| formula | symmetry | functional | average volume per atom [Å³ per atom] | experimental value |
|---|---|---|---|---|
| trigonal ZrTiSi2O8 | P3 | LAK | 19.4 | - |
| tetragonal NbP | I41md | SevenNet-l3i5 (machine-learned potential) | 16.1 | - |
| monoclinic Sb4SeTe5 | C2/m | PET-MAD-S 1.6 (machine-learned potential) | 33.2 | - |
| rhombohedral MoSiC2 | R3m | DFT (PBE) | 11.7 | - |
| orthorhombic Fe2Pd3Pt3 | Fmm2 | DFT (PBE) | 14.8 | - |
| zinc-blende SiGe | - | GFN1-xTB (tight binding) | 23.1 | - |
| hexagonal WN | P63mc | MACE-MPA-0 (machine-learned potential) | 12.0 | WN (P-6m2): volume = 10.23 Å³/atom (diffraction) |
| orthorhombic TiPtSi2 | Pmn21 | DFT (PBEsol) | 15.1 | - |
| Sc2Al | P63/mmc | PET-OMat-S (machine-learned potential) | 21.3 | - |
| monoclinic SnGeSb4Se4Te4 | Cm | rVV10 | 30.7 | - |
| monoclinic SnPbSi2Ge4 | Pm | r2SCAN meta-GGA | 25.5 | - |
| tetragonal CaPbTi2O6 | I-42m | SevenNet-l3i5+D3(BJ) (machine-learned potential) | 11.7 | - |
| rock-salt InN | - | DFT (PBEsol) | 12.6 | InN (P63mc): volume = 15.39 Å³/atom (diffraction) |
| bcc Nb | - | PET-OMat-S (machine-learned potential) | 18.3 | volume = 18.07 Å³/atom (diffraction) |
| orthorhombic Hf2Ni8AsP3 | Amm2 | r2SCAN meta-GGA | 12.2 | - |
| rhombohedral Ga4AlP2As3 | R3m | PET-OMat-S (machine-learned potential) | 22.6 | - |